DFT results

crystal, space group, case, functional, remark, result, lab value
Au5AgFr2S4, P-1, -, DFT (PBEsol), -, v_t (polycrystal) 0.856 km/s; Θ_D (elastic) 91.91 K, -
1T-NbTe2, P-3m1, "ε_[1-100] = -1.5%, uniaxial", r²SCAN+D3(BJ), without LO-TO splitting, highest Γ-point phonon frequency 267 cm⁻¹, "unstrained NbTe2 (monoclinic distorted 1T, C2/m): highest zone-centre phonon = 254.1 cm⁻¹ (Raman spectroscopy)"
AlAgLaSr, F-43m, lattice parameters set to SrLaAgSn values, DFT (PBEsol), -, calculated E_g 0.00 eV, -
ordered Cd0.875Hg0.125S, P3m1, -, TM, doubtful: it includes the strain energy of another functional's geometry, heat of formation -0.54 eV atom⁻¹, -
Rh2TiHfBa2Sb4, C222, -, r2SCAN meta-GGA, -, heat of formation -0.82 eV atom⁻¹, -
TiHf2GeO8, Cmmm, -, DFT (PBEsol), -, calculated E_g 1.64 eV, -
ordered ScSi0.5Ge0.5, Amm2, +2.25% shear deformation between [010] and [001], HSE06 hybrid DFT, -, electronic density of states near the Fermi level (within about 0.2 eV) 0.392 states/eV per atom; average v_F 5.716 10⁵ m/s; energy difference ΔE with respect to the unstrained lattice 1.686 meV atom⁻¹; shear stress component 1.322 GPa, -
YLa2C3O9F3, Amm2, -, DFT (PBEsol), -, average ε_∞ 3.354; long-wavelength refractive index n_∞ averaged over polarisation directions 1.831, -
BaTeI, Immm, -, PET-MAD-S 1.6 (machine-learned potential), -, compression modulus 17 GPa, -
Pd7Mn, Fm-3m, -, DFT (PBEsol), not the ground state, lowest optical phonon frequency at Γ (imaginary shown as negative) 93.94 cm⁻¹, -
Al3Rh, Pm-3m, -, DFT (PBEsol), without LO-TO splitting, highest Γ-point phonon frequency 371 cm⁻¹, -
Al2In2P3Sb, Pmm2, lattice parameters set to In2Al2P3As values, EV93, -, calculated minimum direct energy gap 0.913 eV, -
Al2CuSe3Br, Cm, -, SevenNet-0 (machine-learned potential), -, VRH shear modulus G 17.52 GPa; Young's modulus (Voigt–Reuss–Hill average) 44.84 GPa; Poisson's ratio (Voigt–Reuss–Hill average) 0.279; polycrystalline longitudinal elastic wave velocity v_l 3.741 km/s; v_t (polycrystal) 2.070 km/s; Θ_D (elastic) 234.2 K, -
Nb2TaSi2, P4/mbm, -, DFT (PBEsol), -, compression modulus 212 GPa, -
galena (PbS), -, "ε_[110] = -1.5%, uniaxial", rVV10, without LO-TO splitting, highest Γ-point phonon frequency 74 cm⁻¹, unstrained PbS (Fm-3m): highest zone-centre phonon = 65 cm⁻¹ (at 300 K)
Bi2Ti4Sb5As, Amm2, ε_biax = -2.4% in the (010) plane, DFT-LDA, -, electronic density of states near the Fermi level (within about 0.4 eV) 0.455 states/eV per atom; energy difference ΔE with respect to the unstrained lattice 16.06 meV atom⁻¹; mean in-plane stress (negative in compression) -5.361 GPa, -
S, P3_221, "ε_[0001] = +0.75%, uniaxial", HSE06+D3, -, calculated minimum direct energy gap 3.550 eV; energy difference ΔE with respect to the unstrained lattice 0.542 meV atom⁻¹; uniaxial stress σ (positive in tension) 0.997 GPa, -
hexagonal delafossite CuYO2, -, "+1% (0001) biaxial strain, out-of-plane dimension fixed", DFT (PBEsol), -, lowest optical phonon frequency at Γ (imaginary shown as negative) 40.18 cm⁻¹; average ε_∞ 5.025; long-wavelength refractive index n_∞ averaged over polarisation directions 2.242; birefringence (n_e − n_o) -0.131, -
YOI, Pmmn, -, rVV10, -, heat of formation -2.95 eV atom⁻¹, -
Cd2CaCs2S4, C2/m, "ε_[100] = -1.2%, uniaxial", MACE-MPA-0 (machine-learned potential), -, energy difference ΔE with respect to the unstrained lattice 0.507 meV atom⁻¹; uniaxial stress σ (positive in tension) -0.453 GPa, -
Ni4Cr, I4/m, -, DFT (PBEsol), -, volume 10.4 Å3/atom, -
ScRbSbH, P3m1, -, WC, doubtful, hole effective mass (harmonic mean over directions) 1.155 mₑ, -
Cu2CaBaSi2, P-3m1, -, r2SCAN meta-GGA, -, ρ(300 K) 22.5 μΩ-cm, -
Al2GaN3, Imm2, at p = 6 GPa, r2SCAN meta-GGA, -, maximum first-shell N–neighbour separation r_max 1.943 Å; ΔV/V -2.715 %, -